PBEsol gives SnPtCo2O4 (space group C2/m) (-0.8% biaxial strain in the (001) plane) a lattice parameter along the a axis of 12.36 Å, a unit cell dimension b of 2.876 Å, a cell parameter along the c axis of 4.860 Å, a density of 9.604 g/cc, an average nearest-neighbour interatomic distance of 1.941 Å and a shortest center-to-vertex distance in the Co coordination polyhedron of 1.876 Å.

PBEsol gives ScTaO4 (space group Cmc21) a lattice parameter along the a axis of 3.718 Å, a unit cell dimension b of 15.71 Å, a cell parameter along the c axis of 5.199 Å, a density of 6.338 g/cc, an average nearest-neighbour interatomic distance of 1.957 Å and a shortest center-to-vertex distance in the O coordination polyhedron of 1.843 Å.

PBEsol gives AlGaO₃ (space group No. 160) (-1.6% (112̄0) biaxial strain) a lattice parameter along the a axis of 3.051 Å, a cell parameter along the c axis of 17.26 Å, a density of 5.101 g/cc, an average nearest-neighbour interatomic distance of 1.869 Å, a shortest center-to-vertex distance in the O coordination polyhedron of 1.773 Å and a largest O–ligand distance in the first coordination shell of 2.046 Å.

PBEsol gives C₂SiTi (space group No. 156) a lattice parameter along the a axis of 3.192 Å, a cell parameter along the c axis of 10.51 Å, a density of 3.583 g/cc and an average nearest-neighbour interatomic distance of 1.930 Å.

r2SCAN predicts that Ge₄O₁₆Si₂SnZr (space group No. 8) (under uniaxial strain of -2.4% in the [001] direction) has a lattice parameter along the a axis of 8.970 Å, a unit cell dimension b of 5.869 Å, a cell parameter along the c axis of 9.752 Å, a density of 5.854 g/cc, an average nearest-neighbour interatomic distance of 1.853 Å and a shortest center-to-vertex distance in the Zr coordination polyhedron of 2.010 Å.

PBEsol gives IrPdPt₂Si₄ (space group No. 6) (under uniaxial strain of -1% in the [010] direction) a lattice parameter along the a axis of 5.504 Å, a unit cell dimension b of 3.515 Å, a cell parameter along the c axis of 6.008 Å, a density of 11.45 g/cc, an average nearest-neighbour interatomic distance of 2.408 Å and a shortest center-to-vertex distance in the Pd coordination polyhedron of 2.400 Å.

r2SCAN predicts that ordered Sn₀.₅Si₀.₅O₂ (space group No. 51) has a lattice parameter along the a axis of 5.534 Å, a unit cell dimension b of 5.711 Å, a cell parameter along the c axis of 8.390 Å, a density of 2.640 g/cc, an average nearest-neighbour interatomic distance of 1.705 Å and a shortest center-to-vertex distance in the O coordination polyhedron of 1.607 Å.

PBE+D3(BJ) gives MoS₂Se₂W (space group No. 6) a lattice parameter along the a axis of 5.561 Å, a unit cell dimension b of 3.214 Å, a cell parameter along the c axis of 12.46 Å, a density of 7.482 g/cc, an average nearest-neighbour interatomic distance of 2.443 Å and an interaxial angle β in the conventional cell of 90.45 degrees.

PBEsol predicts that AsCaIMg (space group No. 25) (+1% (001) biaxial strain) has a lattice parameter along the a axis of 4.544 Å, a unit cell dimension b of 4.761 Å, a cell parameter along the c axis of 6.652 Å, a density of 3.072 g/cc, an average nearest-neighbour interatomic distance of 2.727 Å and a shortest center-to-vertex distance in the I coordination polyhedron of 3.064 Å.

PBE gives Nb3CN2 (space group P-6m2) (-4.5% biaxial strain in the (0001) plane) a lattice parameter along the a axis of 2.857 Å, a cell parameter along the c axis of 8.750 Å, a density of 8.560 g/cc, an average nearest-neighbour interatomic distance of 2.190 Å, a shortest center-to-vertex distance in the C coordination polyhedron of 2.194 Å and a largest C–ligand distance in the first coordination shell of 2.194 Å.

PBEsol gives Be₂S₃Se₂Zn₃ (space group No. 160) (-1.5% (0001) biaxial strain) a lattice parameter along the a axis of 3.664 Å, a cell parameter along the c axis of 46.38 Å, a density of 4.326 g/cc, an average nearest-neighbour interatomic distance of 2.249 Å, a shortest center-to-vertex distance in the S coordination polyhedron of 2.201 Å and a largest S–ligand distance in the first coordination shell of 2.314 Å.

PBE gives a sheet of BiSbTe3 a lattice parameter along the a axis of 4.367 Å, an average nearest-neighbour interatomic distance of 3.081 Å and a distance between the outermost atomic planes of 7.497 Å.

PBE gives Sn2CO6 (space group C222) (at 6 GPa) a lattice parameter along the a axis of 4.644 Å, a unit cell dimension b of 9.000 Å, a cell parameter along the c axis of 6.412 Å, a density of 4.280 g/cc, an average nearest-neighbour interatomic distance of 1.631 Å and a shortest center-to-vertex distance in the C coordination polyhedron of 1.384 Å.

PBE+D3(BJ) gives S₃Se₃Sn₂Ti (space group No. 156) (+2.4% (0001) biaxial strain) a lattice parameter along the a axis of 3.745 Å, a cell parameter along the c axis of 17.17 Å, a density of 4.923 g/cc, an average nearest-neighbour interatomic distance of 2.599 Å, a shortest center-to-vertex distance in the S coordination polyhedron of 2.464 Å and a largest S–ligand distance in the first coordination shell of 2.610 Å.

PBE gives CuRuTaTi (space group No. 216) a lattice parameter along the a axis of 6.246 Å, a density of 10.72 g/cc, an average nearest-neighbour interatomic distance of 2.705 Å, a shortest center-to-vertex distance in the Cu coordination polyhedron of 2.705 Å and a largest Cu–ligand distance in the first coordination shell of 2.705 Å.

PBEsol predicts that MgZnGe2O6 (space group R3) (+1.5% biaxial strain in the (0001) plane) has a lattice parameter along the a axis of 5.044 Å, a cell parameter along the c axis of 13.70 Å, a density of 5.463 g/cc, an average nearest-neighbour interatomic distance of 1.918 Å, a shortest center-to-vertex distance in the Zn coordination polyhedron of 2.002 Å and a largest Zn–ligand distance in the first coordination shell of 2.002 Å.

PBE+U gives Cs2VW5O18 (space group Cmmm) a lattice parameter along the a axis of 7.514 Å, a unit cell dimension b of 12.97 Å and a cell parameter along the c axis of 7.749 Å.

PBE predicts that Ta6C2N (space group P312) (-1.5% biaxial strain in the (0001) plane) has a lattice parameter along the a axis of 5.299 Å, a cell parameter along the c axis of 5.004 Å, a density of 15.34 g/cc, an average nearest-neighbour interatomic distance of 2.162 Å, a shortest center-to-vertex distance in the Ta coordination polyhedron of 2.161 Å and a largest Ta–ligand distance in the first coordination shell of 2.172 Å.

PBE gives Mo2CoNiP2 (space group P-62m) a lattice parameter along the a axis of 5.808 Å, a cell parameter along the c axis of 7.562 Å, a density of 8.376 g/cc, an average nearest-neighbour interatomic distance of 2.284 Å, a shortest center-to-vertex distance in the Ni coordination polyhedron of 2.212 Å and a largest Ni–ligand distance in the first coordination shell of 2.821 Å.

PBE gives Hf₂N₃Ti (space group No. 164) a lattice parameter along the a axis of 3.159 Å, a cell parameter along the c axis of 7.655 Å, a density of 11.21 g/cc, an average nearest-neighbour interatomic distance of 2.214 Å, a shortest center-to-vertex distance in the N coordination polyhedron of 2.192 Å and a largest N–ligand distance in the first coordination shell of 2.266 Å.

PBEsol gives Hf8Al4CN3 (space group P-3m1) (+1.5% biaxial strain in the (0001) plane) a lattice parameter along the a axis of 3.234 Å, a cell parameter along the c axis of 28.09 Å, a density of 10.38 g/cc, an average nearest-neighbour interatomic distance of 2.413 Å, a shortest center-to-vertex distance in the Hf coordination polyhedron of 2.233 Å and a largest Hf–ligand distance in the first coordination shell of 2.246 Å.

As measured, unstrained WO3 (P21/c) has a density of 7.16 g/cm³ (specific gravity). r2SCAN predicts that WO3 (space group Cmcm) (+3.6% uniaxial strain along [001]) has a lattice parameter along the a axis of 5.417 Å, a unit cell dimension b of 5.444 Å, a cell parameter along the c axis of 7.750 Å, a density of 6.739 g/cc, an average nearest-neighbour interatomic distance of 1.835 Å and a shortest center-to-vertex distance in the W coordination polyhedron of 1.797 Å.

PBEsol gives Fe₅Mn (space group No. 10) (-0.5% (010) biaxial strain) a lattice parameter along the a axis of 2.389 Å, a unit cell dimension b of 3.957 Å, a cell parameter along the c axis of 6.796 Å, a density of 8.638 g/cc, an average nearest-neighbour interatomic distance of 2.387 Å and a shortest center-to-vertex distance in the Mn coordination polyhedron of 2.389 Å.

Measurements on MnZn (Pm-3m) find a = 3.07 Å (diffraction). PBE predicts that B2 MnZn has a lattice parameter along the a axis of 3.022 Å, a density of 7.239 g/cc and an average nearest-neighbour interatomic distance of 2.617 Å.